DFT results

DFT (PBEsol) gives 2H-ZnS (+0.75% biaxial strain in the (0001) plane) (remark: without LO-TO splitting) a highest phonon wavenumber at q = 0 (without LO–TO splitting) of 336 cm^-1. Experiment gives unstrained ZnS (F-43m) a highest zone-centre phonon of 277 cm⁻¹ (Raman scattering at room temperature). DFT (PBEsol) predicts that rhombohedral LiAsO<sub>3</sub> (space group R-3c) (remark: without LO-TO splitting) has a highest phonon wavenumber at q = 0 (without LO–TO splitting) of 881 cm^-1. DFT (PBE) predicts that KF (space group Fm-3m) (remark: without LO-TO splitting) has a highest phonon wavenumber at q = 0 (without LO–TO splitting) of 167 cm^-1. In the lab, it shows a highest zone-centre phonon of 185.8 cm⁻¹. DFT (PBEsol) predicts that sinoite (Si<sub>2</sub>N<sub>2</sub>O) (remark: without LO-TO splitting) has a highest phonon wavenumber at q = 0 (without LO–TO splitting) of 1059 cm^-1. DFT (PBEsol) predicts that antifluorite Rb2S (space group Fm-3m) (remark: without LO-TO splitting) has a highest phonon wavenumber at q = 0 (without LO–TO splitting) of 146 cm^-1. DFT (PBEsol) gives diamond cubic Sn (remark: without LO-TO splitting) a highest phonon wavenumber at q = 0 (without LO–TO splitting) of 184 cm^-1. Experimentally, Sn (diamond cubic (alpha-Sn), Fd-3m) has a highest zone-centre phonon of 198 cm⁻¹ (film, 300 K, Raman spectroscopy). DFT (PBE) predicts that antifluorite Rb<sub>2</sub>Te (space group Fm-3m) (remark: without LO-TO splitting) has a highest phonon wavenumber at q = 0 (without LO–TO splitting) of 77 cm^-1. r2SCAN meta-GGA predicts that hexagonal LaCu<sub>2</sub> (space group P6/mmm) (remark: without LO-TO splitting) has a highest phonon wavenumber at q = 0 (without LO–TO splitting) of 182 cm^-1.